Simulation summary

chalcopyrite CuGaSe2 (I-42d), +0.8% uniaxial strain along [100] by DD-RSH-CAM → calculated band gap 1.8 eV [measured: unstrained CuGaSe2 (I-42d): band gap 1.7 eV (experimental value quoted from Samanta)]
yttrium oxyorthogermanate (Cmc2$_{1}$) by LC-ωPBE → calculated band gap 9.3 eV
In$_{3}$Cd$_{2}$NaBa$_{6}$ (Immm), ε$_{biax}$ = +1% in the (010) plane by HISS+SOC → calculated band gap 0.0 eV
GaAl3B2Sb6 (P3m1) by mTASK → calculated band gap 0.0 eV